Simulation summary

Q: What does DFT (r2SCAN) give for BeGa2O4 (P21/m) (+2.4% biaxial strain in the (001) plane)?
A: The calculated minimum direct energy gap is 3.410 eV.

Q: What does HSE06@PBE give for ordered LiTa0.5Nb0.5O3 (#148) (+4.5% uniaxial strain along [0001])?
A: The calculated minimum direct energy gap is 4.688 eV.

Experiment gives unstrained BaZrO3 (cubic perovskite, Pm-3m) a smallest direct gap of 4.86 eV (UV-visible transmittance).
Task: estimate the GW (G0W0 from PBEsol) result for cubic perovskite BaZrO3 (-0.75% biaxial strain in the (001) plane).
Answer: calculated minimum direct energy gap 5.004 eV

Q: What does SCAN give for ordered Ga0.6Al0.4P0.6As0.4 (#160) (+4.5% shear strain between [0001] and [1-100])?
A: The calculated minimum direct energy gap is 1.521 eV.

Experimentally, MgSiO3 (enstatite, Pbca) has a band gap of 8.8 eV (300 K, normal-incidence specular reflectance).
Q: What does PBE+D3(BJ) give for high-temperature clinoenstatite (MgSiO3) (#15)?
A: The calculated minimum direct energy gap is 4.859 eV.

Task: estimate the DFT-PBE result for α-Ge3N4.
Answer: calculated minimum direct energy gap 2.379 eV

Q: What does PBE+D2 give for ordered InSe0.5S0.5 (#164) (-1.5% biaxial strain in the (0001) plane)?
A: The calculated minimum direct energy gap is 0.807 eV.

As measured, SiC (3C, F-43m) has a smallest direct gap of 6.0 eV (298 K).
Q: What does DFT-PBEsol give for SiC (P-6m2)?
A: The calculated minimum direct energy gap is 2.654 eV.

Experiment gives unstrained Ba2YNbO6 (Fm-3m) a band gap of 3.8 eV (powder, diffuse reflectance).
Task: estimate the HSE06@PBE result for Ba2YNbO6 (#225) (-1.5% biaxial strain in the (110) plane).
Answer: calculated minimum direct energy gap 4.786 eV

Q: What does HSE03 give for K6BiAs (#123)?
A: The calculated minimum direct energy gap is 0.611 eV.

As measured, In0.25Ga0.75N (alloy, wurtzite, P63mc) has a band gap of 2.71 eV (film, spectroscopic ellipsometry).
Q: What does TPSS give for Ga3InN4 (Cmmm)?
A: The calculated minimum direct energy gap is 0.250 eV.

In experiments on unstrained CdZnSe2 (alloy, F-43m), the band gap is 2.1 eV (experimental value quoted from Adachi's 2009 compilation).
Q: What does HSE06@PBE give for CdZnSe2 (P3m1) (-1% uniaxial strain along [1-100])?
A: The calculated minimum direct energy gap is 1.605 eV.